| Formula | Symmetry | Case | experiment | Theory | Remark | Result |
|---|---|---|---|---|---|---|
| (110)-oriented Fe4Ni surface | No. 87 | 13.3 Å film | - | DFT-r2SCAN | - | work function 3.95 eV |
| Hf2Zr2TiAlN6 | No. 5 | - | - | SevenNet-0 (machine-learned potential) | - | bulk modulus 266 GPa |
| ordered AlP0.75As0.25 | No. 160 | - | - | DFT-PBEsol | - | formation energy -0.53 eV/atom |
| (11-20)-oriented 1T-PdTe2 surface | - | 4.0 Å film | - | DFT-r2SCAN | - | work function 4.20 eV |
| (0001)-oriented GaAlO3 surface | No. 148 | 8.9 Å film | GaAlO3 (alloy, R-3c): band gap = 6.45 eV (film, XPS energy-loss onset) | DFT-PBEsol | - | calculated band gap 3.48 eV |
| ordered Ta0.5Nb0.5 | - | (100)-oriented film, about 10 Å thick ({100} on the underlying cubic axes) | - | DFT-PBEsol | - | density of states within about 0.2 eV of the Fermi level 0.901 states/eV per atom |
| InBP2 | No. 160 | - | - | DFT-PBE | - | density of states within about 0.2 eV of the Fermi level 0.077 states/eV per atom |
| (001)-oriented S-phase MgCuAl2 surface | - | 3.5 Å film | - | DFT-PBEsol | - | density of states within about 0.2 eV of the Fermi level 0.807 states/eV per atom |
| In3AlGa2S3Se3 | No. 8 | - | - | r2SCAN+rVV10 | doubtful: it includes the strain energy of another functional's geometry | energy of mixing from InGaSSe and InAlSSe in the P3m1 structure -2.360 meV/atom |
| InGaCdO4 | No. 160 | neutral oxygen vacancy (next to 3 Ga), 28-atom cell | - | DFT-PBEsol | - | calculated gap between filled and empty levels 0.068 eV; calculated widest gap near the Fermi level 0.207 eV |
| Li2VAlO4 | - | (100)-oriented film, about 10 Å thick (on the ordered crystal's own axes) | - | DFT-PBEsol | - | largest spin moment on one atom 1.387 μB |
| Cu3TaSe4 | No. 215 | tellurium on the selenium site, 1 in 16 | - | DFT-PBEsol | - | lattice constant a 5.612 Å; mean distance from the doped site to its 4 nearest neighbours 2.587 Å; change in volume per atom 0.953 % |
| (10-10)-oriented hexagonal close-packed Lu surface | - | 9.1 Å film | - | DFT-PBE | - | mean distance to the nearest neighbour 3.335 Å; distance between the film's outermost nuclei 6.901 Å; shortest distance between two atoms 3.305 Å |
| ordered SnS0.5Se1.5 | No. 7 | two-dimensional structure, 2 layers | - | DFT (LDA) | doubtful | electron affinity 5.49 eV |
| (100)-oriented Si5C surface | No. 119 | 3.6 Å film, hydrogen-capped | - | DFT-PBE | - | electron affinity 3.27 eV |
| (110)-oriented zircon-type LuVO4 surface | No. 141 | 9.9 Å film | bulk LuVO4 (I41/amd): band gap = 3.87 eV (luminescence excitation spectra) | DFT-HSE06 | - | calculated band gap 4.21 eV |
| ordered In0.5Ga0.5Sb | No. 156 | - | - | PBEsol+D3 | - | volume 31.5 Å³/atom |
| 2H-WSe2 | P63/mmc | neutral Se vacancy, 24-atom cell, W-rich | - | DFT-r2SCAN | doubtful: it includes the strain energy of another functional's geometry | formation energy 2.17 eV |
| KSnAs | - | (10-10)-oriented film, about 7 Å thick | - | DFT-r2SCAN | - | ionization energy 3.25 eV |
| (010)-oriented ordered Hf0.5Zr0.5O2 surface | No. 59 | 7.1 Å film | - | HSE06@PBE | - | ionization energy 7.02 eV |
| CaSeS | Cc | - | - | DFT (LDA) | - | lattice constant a 8.826 Å; lattice constant b 4.352 Å; lattice constant c 7.980 Å |
| (100)-oriented CsPbBr3 surface | No. 140 | 16.6 Å film | - | DFT (LDA) | - | electron affinity 4.14 eV |
| NiO | No. 131 | neutral oxygen vacancy, 32-atom cell, O-rich | - | DFT-PBEsol | - | formation energy 3.44 eV |
| YBi2SbS6 | Cm | sheet, 1 layer | - | vdW-DF-C09 | - | formation energy -0.90 eV/atom |
| MgSiN2 | R-3m | (10-10) surface, 4.1 Å film | - | DFT-PBEsol | - | surface energy 2.81 J/m2 |
| HfZrCN | P21/m | - | - | SevenNet-0 (machine-learned potential) | - | volume 12.5 Å³/atom |
| BaPtSi3 | No. 107 | strontium on the barium site, 1 in 5 | - | DFT-r2SCAN | - | density of states within about 0.4 eV of the Fermi level 0.306 states/eV per atom |
| wurtzite AlN | No. 186 | - | band gap = 6.2 eV (wurtzite, 298 K) | HSE06@PBE | - | calculated band gap 5.54 eV |
| KFeS2 | C2/c | Sb substituting for S, 1 in 16 | - | DFT-PBEsol | doubtful | net spin moment of the cell 0.000 μB; largest spin moment on one atom 2.682 μB |
| (110)-oriented VCoSi surface | No. 216 | 11.5 Å film | - | DFT-r2SCAN | - | electron affinity 4.43 eV |
| (110)-oriented Na3Cl2Br surface | No. 139 | 8.6 Å film | - | DFT-r2SCAN | - | calculated smallest direct gap 5.606 eV |
| (11-20)-oriented GaAlPSb surface | No. 156 | 4.1 Å film | - | PBEsol+D3(BJ) | - | electron affinity 3.93 eV |